Computed values

Calculations on intermetallic Ni<sub>3</sub>CuAl<sub>2</sub> (space group P3m1, No. 156) with HSE06 yield an average volume per atom of 12.0 Å^3/atom.
Calculations on NiZn2Cu5 (space group Pmmm) with r2SCAN yield a volumetric mass density of 8.931 g/cc, a mean nearest-neighbour distance of 2.525 Å, a lattice parameter along the a axis of 2.564 Å, a unit-cell edge length b of 5.074 Å, a c of 7.248 Å and an average distance from the Zn site to its 12 nearest neighbors of 2.555 Å.
Calculations on intermetallic Cr<sub>7</sub>Pb (space group I4/mmm, No. 139) (on the lattice of Cr7Ga) with PBEsol (remark: doubtful) yield an incompressibility of 280 GPa.
With HSE06, we obtain for InLi<sub>2</sub>BS<sub>4</sub> (space group Ama2, No. 40) (remark: doubtful: it includes the strain energy of another functional's geometry) a relative energy E<sub>rel</sub> (reference: I-4 ordering) of 49.68 meV per atom.
With r2SCAN, we obtain for intermetallic Ag<sub>4</sub>Sn (space group C2/m, No. 12) an average volume per atom of 18.5 Å^3/atom.
With HISS, we obtain for ordered NbRhAs<sub>0.75</sub>P<sub>0.25</sub> (space group Pm, No. 6) an electronic density of states near the Fermi level (within about 0.4 eV) of 0.417 states/eV per atom.
Calculations on Cs2InBiI6 (space group Fm-3m) (-3% biaxial strain parallel to (111)) with r2SCAN yield an E<sub>strain</sub> of 4.700 meV per atom and an average in-plane stress (tensile positive) of -0.494 GPa.
With HSE06, we obtain for intermetallic Fe<sub>7</sub>GaAl<sub>4</sub> (space group P-3m1, No. 164) an average volume per atom of 13.1 Å^3/atom.
With rVV10, we obtain for MoFeSe<sub>4</sub>Cl (space group P4/nmm, No. 129) a net magnetic moment μ of 0.00 μB/atom.
Calculations on strontium lanthanum tantalum oxide (Sr<sub>2</sub>LaTaO<sub>6</sub>) (space group R-3, No. 148) (on the lattice of Ba2LaTaO6) with HSE06+BSE (remark: doubtful) yield a binding energy E<sub>bind</sub> of the lowest momentum-direct exciton of 0.895 eV, an energy of the lowest optically active exciton of 4.777 eV and a refractive index at 589 nm including excitonic effects of 2.133.
Calculations on C<sub>8</sub>H<sub>8</sub>N<sub>2</sub>O<sub>2</sub> (space group C2/c, No. 15) (at 4.5 GPa) with r2SCAN+D3(BJ) yield an average volume per atom of 7.5 Å^3/atom. As measured, C8H8N2O2 (C2/c) at ambient pressure has a volume of 9.38 Å³/atom (133 K, diffraction).
With r2SCAN+rVV10, we obtain for tantalum niobium tungsten sulfide (TaNb<sub>2</sub>WS<sub>8</sub>) (space group P-6m2, No. 187) an average volume per atom of 19.3 Å^3/atom.
Calculations on SrCuO2 (space group Cmcm) (-1% uniaxial strain along [010]) with HSE06 yield a largest single-site spin moment (m<sub>max</sub>) of 0.714 Bohr magnetons, an E<sub>strain</sub> of 0.566 meV per atom and a σ (uniaxial, tension positive) of -1.314 GPa.
With MS1, we obtain for titanium zirconium carbide (TiZr<sub>2</sub>C<sub>2</sub>) (space group Immm, No. 71) (+3% biaxial strain in the (001) plane) an electronic density of states near the Fermi level (within about 0.2 eV) of 0.521 states/eV per atom.
Calculations on P<sub>2</sub>WO<sub>6</sub> (space group C2/m, No. 12) with r2SCAN yield an avg. 1NN shell distance (P site) of 2.345 Å.
Calculations on vanadium cadmium iodide (VCdI<sub>4</sub>) (space group C2/m, No. 12) with rev-vdW-DF2 yield an E<sub>form</sub> of -0.80 eV per atom.
With HSE06, we obtain for SiO<sub>2</sub> (space group P6<sub>3</sub>22, No. 182) (-0.8% uniaxial strain along [11-20]) a calculated lowest direct bandgap of 7.385 eV, a median photon energy hν for optical transitions of 15.90 eV, an E<sub>strain</sub> of 0.397 meV per atom and a σ (uniaxial, tension positive) of -0.584 GPa. In experiments on unstrained SiO2 (P42/mnm), the optical gap is 8.75 eV (single crystal, 290 K, optical absorption threshold).
Calculations on magnesium lead zinc telluride (Mg<sub>2</sub>PbZnTe<sub>4</sub>) (space group Cm, No. 8) with LDA (remark: doubtful: it includes the strain energy of another functional's geometry) yield an E<sub>form</sub> of -0.51 eV per atom.
Calculations on ordered Cd<sub>0.5</sub>Hg<sub>0.5</sub>S (space group Pna2<sub>1</sub>, No. 33) (+1.5% biaxial strain in the (001) plane, other dimensions held) with r2SCAN+SOC yield a calculated lowest direct bandgap of 0.655 eV.
With PBEsol, we obtain for intermetallic Fe<sub>2</sub>Co (space group P-3m1, No. 164) (+2.4% biaxial strain in the (0001) plane) an average volume per atom of 11.4 Å^3/atom.
Calculations on intermetallic MnCo<sub>5</sub>Ga<sub>4</sub> (space group P4/mmm, No. 123) with HSEsol yield a calculated band gap E<sub>g</sub> of 0.00 eV.
With r2SCAN, we obtain for niobium gallium carbide (Nb<sub>2</sub>GaC) (space group R-3m, No. 166) a θ<sub>D</sub> from the mean sound velocity of 436.7 K.
Calculations on AlSiO3 (space group P-31m) (+1% biaxial strain in the (0001) plane) with HSE06 yield a strain perpendicular to the (0001) plane of -0.588 %.
Calculations on MgZnHg2SeTe3 (space group Aem2) with r2SCAN yield a m<sub>e</sub>* of 0.08 m0.
With SevenNet-l3i5 (machine-learned potential), we obtain for lithium indium fluoride (LiIn<sub>2</sub>F<sub>6</sub>) (space group P321, No. 150) an E<sub>form</sub> of -2.51 eV per atom.
Calculations on Ti2N2Se (space group P63/mmc) with SevenNet-l3i5 (machine-learned potential) (remark: without LO-TO splitting) yield a highest phonon wavenumber at q = 0 (without LO–TO splitting) of 565 cm⁻¹.
Calculations on indium iridium oxide (In<sub>3</sub>IrO<sub>6</sub>) (space group R-3, No. 148) with evGW0@r2SCAN yield a calculated band gap E<sub>g</sub> of 0.99 eV.
Calculations on intermetallic Zr<sub>5</sub>W<sub>3</sub> (space group P4/mmm, No. 123) with SevenNet-l3i5 (machine-learned potential) (remark: doubtful: it relaxed to a cell whose proportions differ from the given one's by over 8%) yield a Hill-averaged shear modulus G<sub>H</sub> of 22.49 GPa, a modulus of elasticity (Hill average) of 63.45 GPa, a c<sub>11</sub> of 179.4 GPa, a c<sub>12</sub> of 133.3 GPa, a c<sub>13</sub> of 122.2 GPa and a c<sub>33</sub> of 109.2 GPa.
With HSE06+D3, we obtain for C<sub>2</sub>HgN<sub>2</sub>O<sub>2</sub> (space group Cmce, No. 64) (at 3 GPa) a lattice parameter along the a axis of 5.343 Å, a unit-cell edge length b of 10.79 Å, a c of 6.701 Å, a volumetric mass density of 4.894 g/cc, a mean nearest-neighbour distance of 1.300 Å and a shortest Hg–neighbor distance in the first coordination shell of 2.022 Å. In experiments on C2HgN2O2 (Cmce) at ambient pressure, the density is 4.42 g/cm³ (fulminate). In experiments on C2HgN2O2 (Cmce), a = 5.47, b = 10.376, c = 7.7 Å (295 K, X-ray diffraction, on the paper's own axes).
Calculations on ordered PuSe<sub>0.25</sub>S<sub>0.75</sub> (space group Pm-3m, No. 221) (+1.6% biaxial strain in the (001) plane) with r2SCAN yield an average volume per atom of 23.9 Å^3/atom.
With PBEsol, we obtain for MnFeSb<sub>2</sub>O<sub>8</sub> (space group Cmmm, No. 65) an electronic density of states near the Fermi level (within about 0.4 eV) of 0.311 states/eV per atom, an electron spin polarization in an energy window around E<sub>F</sub> of -45.05 % and a largest single-site spin moment (m<sub>max</sub>) of 3.770 Bohr magnetons.
With PBEsol, we obtain for titanium platinum oxide (TiPtO<sub>4</sub>) (space group P-42<sub>1</sub>m, No. 113) a relative energy E<sub>rel</sub> (reference: P2/m ordering) of 4.537 meV per atom.